Task: estimate the PBEsol result for cubic RbF in Fm-3m (cell parameters taken from CsF).
Answer: arithmetic mean of the Voigt and Reuss shear moduli 8.43 GPa, Hill-averaged Young's modulus 19.83 GPa, second-order elastic constant C11 17.20 GPa, second-order elastic constant C12 6.73 GPa and second-order elastic constant C44 11.60 GPa
Experiment gives unstrained RbF (Fm-3m) a shear modulus of 12.7 GPa and a C12 of 14 GPa (295 K). Experiment gives unstrained RbF (NaCl structure, Fm-3m) a Young's modulus of 33.35 GPa (polycrystal, 298 K, Voigt-Reuss-Hill average of single-crystal constants, from single-crystal elastic constants) and a C11 of 55.25 GPa (single crystal, 298 K, adiabatic, ultrasonic). Experiment gives unstrained RbF (NaCl type, Fm-3m) a C44 of 9.3 GPa (single crystal, 298 K).

Task: estimate the PET-OMAD-S (machine-learned potential) result for CaF2 in Fm-3m (at 16 GPa).
Answer: arithmetic mean of the Voigt and Reuss shear moduli 56.17 GPa, Hill-averaged Young's modulus 150.8 GPa, second-order elastic constant C11 254.2 GPa, second-order elastic constant C12 111.4 GPa, second-order elastic constant C44 47.82 GPa and Poisson's ratio νH in the Hill approximation 0.342
In the lab, CaF2 (Fm-3m) at ambient pressure shows a Young's modulus of 110 GPa, a C11 of 164.2 GPa (298 K, adiabatic), a C12 of 43.98 GPa (single crystal, 298 K) and a C44 of 33.7 GPa (single crystal, 298 K, adiabatic). In the lab, CaF2 (fluorite, Fm-3m) at ambient pressure shows a shear modulus of 41.8 GPa and a Poisson's ratio of 0.29 (isotropic polycrystal average).